| crystal | symmetry | case | theory | remark | highest Γ-point phonon frequency [1/cm] | expt. |
|---|---|---|---|---|---|---|
| Cd1 Pt5 | Cmmm | - | DFT-r2SCAN | without LO-TO splitting | 187 | - |
| Al1 Cu2 Ir1 | F4̄3m | - | PET-OMat-S (machine-learned potential) | without LO-TO splitting | 299 | - |
| As4 Ga7 P3 | R3m | - | DFT-PBEsol | without LO-TO splitting | 369 | - |
| Ca2Au | Cmce | -1% uniaxial strain along [100] | DFT-r2SCAN | without LO-TO splitting | 174 | - |
| B2 cobalt monosilicide | - | - | HSE12s | without LO-TO splitting | 275 | CoSi (P213): highest zone-centre phonon = 420 cm⁻¹ (single crystal, infrared reflectivity) |
| Al2 Ti1 | P6₂22 | - | DFT-r2SCAN | without LO-TO splitting | 351 | - |
| Au1 Ca1 Sb1 | P6₃mc | -2.4% [11̄00] uniaxial strain | DFT-PBEsol | without LO-TO splitting | 218 | - |
| Ge1 Hf1 Nb1 Ti1 | P4mm | - | DFT-PBEsol | without LO-TO splitting | 252 | - |
| SrMgGe | Pnma | - | DFT-PBEsol | without LO-TO splitting | 248 | - |
| SiSTe | R-3m | - | rev-vdW-DF2 | without LO-TO splitting | 412 | - |
| Ca2Si | Fm-3m | - | PET-OMat-S (machine-learned potential) | without LO-TO splitting | 212 | - |
| ordered In₀.₆Al₀.₄P₀.₄As₀.₆ | R3m | - | GFN1-xTB (tight binding) | without LO-TO splitting | 397 | - |
| Ca2Pt3Si | R-3m | - | DFT-r2SCAN | without LO-TO splitting | 266 | - |
| Cd3 Pb1 S4 | Cm | biaxially strained by +1% in the (100) plane | DFT-PBEsol | without LO-TO splitting | 305 | - |
| Ba1 Mg2 O3 | Immm | at 8 GPa | DFT-PBEsol | without LO-TO splitting | 580 | - |
| perovskite potassium tantalate | - | - | DFT-PBEsol | without LO-TO splitting | 528 | highest zone-centre phonon = 838 cm⁻¹ (cubic perovskite, 232 K, infrared reflectance) |